face-centered cubic Ir, under biaxial strain of +1.5% in the (001) plane
functional: LDA
resistivity times mean free path, ρλ (in the basal plane): 3.603 10⁻¹⁶ Ω m²
resistivity times mean free path, ρλ (along c): 3.823 10⁻¹⁶ Ω m²
energy relative to the unstrained cell: 12.77 meV/atom
mean in-plane stress, positive in tension: 9.784 GPa

TiVGe2 (P4/mmm)
functional: PBEsol+SOC
density of states within about 0.2 eV of the Fermi level: 0.843 states/eV per atom
mean Fermi velocity: 2.446 10⁵ m/s

rock salt YAs (Fm-3m)
functional: WC
density of states within about 0.2 eV of the Fermi level: 0.116 states/eV per atom
Drude plasma energy (mean over directions): 2.521 eV
resistivity times mean free path, ρλ (mean over directions): 56.12 10⁻¹⁶ Ω m²

HfSiC2 (P-4m2)
functional: GGA-PBEsol
density: 7.401 g/cm³
mean distance to the nearest neighbour: 1.989 Å
lattice constant a: 3.287 Å
lattice constant c: 4.790 Å
mean distance from the Hf site to its 4 nearest neighbours: 2.134 Å

ordered Sn0.5Ge0.25Si0.25 (P-4m2), under biaxial strain of +2.4% in the (001) plane
functional: GGA-PBE
volume: 29.6 Å³ per atom

KO3Cl phase II (R3m)
functional: MS2
hole mass (harmonic mean over directions): 2.842 m_e

ZnSiN2 (P3m1), +1% biaxial strain in the (10-10) plane
functional: GGA-PBEsol
lattice constant c: 5.258 Å
density: 4.775 g/cm³
mean distance to the nearest neighbour: 1.782 Å
shortest distance from N to its first shell of neighbours: 1.658 Å
longest distance from N to its first shell of neighbours: 2.109 Å
strain normal to the (10-10) plane: -0.651 %

B2 TiRu (Pm-3m)
functional: GGA-PBE
volume: 14.6 Å³ per atom
experiment: volume = 14.42 Å³/atom (diffraction)

Ni3In2S2 shandite
functional: PET-OMat-S (machine-learned potential)
formation energy: -0.42 eV per atom

BeZnSe2 (P-4m2)
functional: r²SCAN
computed band gap: 3.02 eV

V2TaNbC4 (P4/mmm)
functional: GGA-PBEsol
volume: 10.0 Å³ per atom

C15 ZrZn2, -2% uniaxial strain parallel to [001]
functional: LDA
density of states within about 0.2 eV of the Fermi level: 1.188 states/eV per atom
energy relative to the unstrained cell: 3.093 meV/atom
uniaxial stress, positive in tension: -3.369 GPa